DFT results

At the MACE-MPA-0 (machine-learned potential) level, MnFe2Pd2Ni7 (No. 25) ((001) plane strained biaxially by +3%) shows an energy relative to the unstrained cell of 13.57 meV/atom and a mean in-plane stress, positive in tension of 5.407 GPa.
At the PBE0-1/3 level, Ca4Sn2S3O5 (No. 6) ((001) plane strained biaxially by -1%) shows a theoretical smallest direct gap of 3.225 eV.
According to DFT-HSE06, alpha-silver gallate ((0001) plane strained biaxially by +0.75%) has an electron effective mass of 0.35 electron masses.
According to HLE17, ordered Cd0.2Mg0.8S0.6Te0.4 (No. 44) has an electron effective mass of 0.30 electron masses.
According to DFT-PBEsol, chalcopyrite copper gallium ditelluride (-0.5% uniaxial deformation along [110]) has a theoretical smallest direct gap of 0.358 eV. Experimentally, unstrained CuGaTe2 (chalcopyrite, I-42d) has a band gap of 1.23 eV.
According to DFT-PBEsol, ordered AlP0.8Sb0.2 (No. 160) (+1.5% uniaxial deformation along [0001]) has a volume of 22.2 Å³ per atom.
At the TM level, MnCo3Pt2Ni2 (No. 115) (under an applied pressure of 4 GPa) shows a density of states within about 0.2 eV of the Fermi level of 0.793 states/eV per atom, a spin polarisation near the Fermi level of -24.58 % and a largest spin moment on one atom of 3.367 μB.
At the DFT-r2SCAN level, YSc2AlN4 (No. 12) ((010) plane strained biaxially by +2%) shows a volume of 12.0 Å³ per atom.
At the DFT-r2SCAN level, B6N3As2Sb (No. 8) shows a volume of 10.2 Å³ per atom.
At the DFT-r2SCAN level, manganese silicon telluride (No. 163) (under an applied pressure of 3 GPa) (remark: not the ground state) shows a density of states within about 0.4 eV of the Fermi level of 0.410 states/eV per atom, a spin polarisation near the Fermi level of 11.94 % and a largest spin moment on one atom of 3.935 μB. In the lab, Mn3Si2Te6 (P-31c) at ambient pressure shows an ordered moment of 4.55 μB (for Mn, neutron diffraction).
According to r²SCAN+rVV10, Sn4S2OSe3Te2 (Pm) (+2.4% biaxial strain in the (001) plane) has a volume of 26.1 Å³ per atom.
According to DFT-HSE06, Ti4CoIr8Al3 (P4/mmm) (at 8 GPa) has a volume of 13.7 Å³ per atom.